Computed values

* rhombohedral GaAlAsSb (space group R3m): PBE+D3 calculated band gap Eg 0.00 eV
* hexagonal indium gallium aluminum oxide (In₂GaAlO₆) (space group P6̄m2): SevenNet-0+D3(BJ) (machine-learned potential) formation energy per atom -2.11 eV atom⁻¹
* hexagonal intermetallic Ti₃Hf (space group P6₃/mmc): DFT (r2SCAN) formation energy per atom 0.02 eV atom⁻¹
* trigonal MoVS₃Te (space group P3m1): PBE+D3(BJ) length of lattice vector a 3.240 Å, c lattice constant 12.06 Å, density 5.615 g/cm3, ⟨dNN⟩ 2.431 Å
* monoclinic iron gallium arsenide (Fe₂GaAs) (space group P2₁), +1% biaxial strain in the (001) plane: MACE-MPA-0 (machine-learned potential) cell volume per atom 13.0 Å³ per atom
* trigonal Ge₂SbGaTe₅ (space group P3m1), +1.5% biaxial strain in the (0001) plane: rev-vdW-DF2 strain-induced change in total energy 2.275 meV per atom, mean in-plane stress (negative in compression) 0.947 GPa
* cubic double perovskite Sr₂MgWO₆: DFT-PBEsol (remark: doubtful) conduction-band effective mass 1.07 m_0
* cubic calcium lanthanum nickel sulfide (CaLaNi₂S₆) (space group Fm3̄m): PET-OMat-S (machine-learned potential) formation energy per atom -0.86 eV atom⁻¹
* cubic Si₃Sb₄ (space group I4̄3d): DFT-PBE Hill-averaged shear modulus GH 6.58 GPa, Young's modulus E in the Hill approximation 18.07 GPa, elastic constant C11 28.06 GPa, elastic constant C12 21.51 GPa, elastic constant C44 10.47 GPa
* tetragonal Pb₂SbF (space group P4/mmm): DFT-PBEsol elastic-constant Debye temperature TD 177.2 K
* rock-salt NbC (space group Fm3̄m): DFT (LDA) elastic constant C44 189.2 GPa, ν (Hill average) 0.218, longitudinal wave velocity of the polycrystalline aggregate 8.934 km s⁻¹, aggregate shear-wave velocity VS 5.362 km s⁻¹, elastic-constant Debye temperature TD 799.9 K [observed: C44 = 150 GPa (rock salt, single crystal), Poisson's ratio = 0.22 (experiment of Brown et al. 1966), Debye temperature = 742 K (from elastic constants, per gram-atom of alloy)]
* trigonal InBPAs (space group P3m1): DFT (LDA) formation energy per atom 0.15 eV atom⁻¹
* rhombohedral bismuth ruthenium iron oxide (Bi₂RuFeO₆) (space group R3), -3% biaxial strain in the (11-20) plane: DFT-PBEsol (remark: doubtful) spin polarization P close to the Fermi level 18.08 %
* orthorhombic palladium niobium telluride (Pd₃Nb₂Te₈) (space group Pbam): DFT (r2SCAN) calculated lowest direct bandgap 0.421 eV
* rhombohedral indium aluminum oxide (InAlO₃) (space group R3c), on the lattice of BiAlO3: DFT (r2SCAN) ⟨dNN⟩ 1.988 Å, avg. NN distance at the In site (6 neighbors) 2.241 Å
* α-Hf, +1.5% biaxial strain in the (10-10) plane, other dimensions held: DFT-PBEsol ⟨dNN⟩ 3.127 Å, d_min(Hf–first shell) 3.127 Å, distance from Hf to its farthest first-shell neighbor 3.204 Å